DFT results

Formula	Symmetry	Case	observed	Method	Remark	Result
La1 Na1 Pd4	F$\bar{4}$3m, no. 216	-	-	phonons alone in r2SCAN, at 300 K	-	electron λ$_{mfp}$ (300 K, r2SCAN) 5.5 nm
Cl4 Cu1 Na2 Rb1	Cmcm, no. 63	-	-	HSE06	-	computed energy gap 4.18 eV
Cd(HCO$_2$)(OH)	Pmn2$_1$, no. 31	gap: HSE06, wavelength: 589, thickness: 500	-	an independent-particle absorption spectrum (r2SCAN, shifted to HSE06's gap)	-	Abbe number V$_d$ 43.9
La1 Lu1 N2	R$\bar{3}$m, no. 166	-	-	r2SCAN+rVV10	-	ΔH$_f$ -1.78 eV/atom
B2 Ca1 H6	R$\bar{3}$, no. 148	-	-	r2SCAN	-	net spin moment 0.00 μB/atom
Tm2CdGe2	P4/mbm	-	-	r2SCAN	4f moments left out	net spin moment 0.00 μB/atom
As1 Ga2 In1 P2	C2, no. 5	-	-	r2SCAN+rVV10	-	net spin moment 0.00 μB/atom
cubic cesium trichlorostannate	Pm$\bar{3}$m, no. 221	-	-	r2SCAN with spin-orbit coupling	-	ΔE$_{valley}$ (VBM, r2SCAN) 0.000 meV
Cd1 In1 Li1 S2	R3m, no. 160	species: Li	-	r2SCAN	-	exothermicity of the reaction with solid Li 1.52 eV per Li atom; first-step lithium uptake by weight of starting material 2.3 %
TlSe-type thallium indium disulfide	I4/mcm, no. 140	-	TlInS2 (layered, C2/c): smallest direct gap = 2.58 eV (10 K, absorption and reflection spectroscopy)	HSE06	-	computed minimum direct band gap 1.49 eV
Ga2 Mg1 Te4	I$\bar{4}$, no. 82	-	-	HSE06, on the structure from r2SCAN+rVV10	-	high-frequency dielectric constant (HSE06) 7.42
ScAgAu3	Cm	-	-	r2SCAN	-	ΔH$_f$ -0.53 eV/atom